Simulation summary

We ran r2SCAN-L on PbV2 (I4/mmm) and found that its calculated energy band gap is 0.0 eV.
When chalcopyrite GaAgSe2 (P = 4 GPa) is calculated with PBEsol, the volume is 23 Å³/atom. In experiments on GaAgSe2 (I-42d) at ambient pressure, the volume is 24.26 Å³/atom (diffraction).
We ran r2SCAN on Ti3Sr2BaO9 (P-3m1) (ε_[11-20] = +0.8%, uniaxial) and found that its calculated smallest valence-to-conduction band gap at the same k-point is 2.420 eV.
When ZnZrMg (P4/nmm) is calculated with PBEsol, the wavenumber of the lowest-lying optical phonon at the Brillouin zone centre (negative if imaginary) is 70.15 cm-1.
When KCO2H (Cmcm) (+2% biaxial strain in the (100) plane) is calculated with mBJ (remark: doubtful), the mh* (harmonic average over directions) is 5.774 m0.
When VCr2CdO6 (R3) (ordered R3 structure with 75% unlike-atom pairs) is calculated with PET-OMat-S (machine-learned potential), the energy relative to the R3 ordering with 100% unlike pairs is 9.013 meV atom⁻¹.
When C5RuSe5 (C2/c) is calculated with r2SCAN+rVV10, the mh* (harmonic average over directions) is 1.051 m0.
When In4AuPdSr2 (Amm2) is calculated with HSE06, the DOS within ~0.2 eV of EF is 0.341 states/eV per atom.
When NaErTe2 (R-3m) is calculated with MACE-MPA-0 (machine-learned potential), the wavenumber of the lowest-lying optical phonon at the Brillouin zone centre (negative if imaginary) is 86.55 cm-1.
When NbHf2Te6 (C2/m) is calculated with HSE06+D3(BJ), the DOS within ~0.2 eV of EF is 0.380 states/eV per atom.
We ran r2SCAN on C40 VSi2 and found that its DOS within ~0.2 eV of EF is 0.545 states/eV per atom.
When TiBaS3 (P4mm) is calculated with HSE06, the calculated energy band gap is 0.4 eV. In experiments on TiBaS3 (quasi-1D hexagonal, P63cm), the band gap is 0.35 eV (polarised infrared transmission).
We ran PBEsol+DMFT on CrCs4GeBr12 (R-3m) (ε_[0001] = +3%, uniaxial) and found that its calculated energy band gap is 0.0 eV.
When Ag3Ir2Sc3 (P-62m) is calculated with PBEsol, the elastic stiffness c33 is 150.3 GPa, the elastic stiffness c44 is 50.55 GPa, the Poisson's ratio (Voigt–Reuss–Hill average) is 0.328, the polycrystalline longitudinal elastic wave velocity vl is 4.310 km/s, the speed of sound (shear waves, polycrystal) is 2.180 km/s and the Debye temperature ΘD from the average sound velocity is 278.5 K.
When Au5Ca (P6/mmm) is calculated with PET-OMat-S (machine-learned potential), the G_VRH is 19.38 GPa, the isotropic Young's modulus in the Voigt–Reuss–Hill (VRH) scheme is 54.36 GPa, the elastic stiffness c11 is 120.6 GPa, the elastic stiffness c12 is 71.49 GPa, the elastic stiffness c13 is 78.41 GPa and the elastic stiffness c33 is 141.0 GPa.
When TaPd (P4/nmm) (+2% uniaxial strain along [100]) is calculated with PBEsol, the DOS within ~0.2 eV of EF is 0.573 states/eV per atom, the average Fermi velocity is 4.327 10⁵ m/s, the energy relative to the unstrained structure is 2.217 meV atom⁻¹ and the uniaxial stress σ (positive in tension) is 1.990 GPa.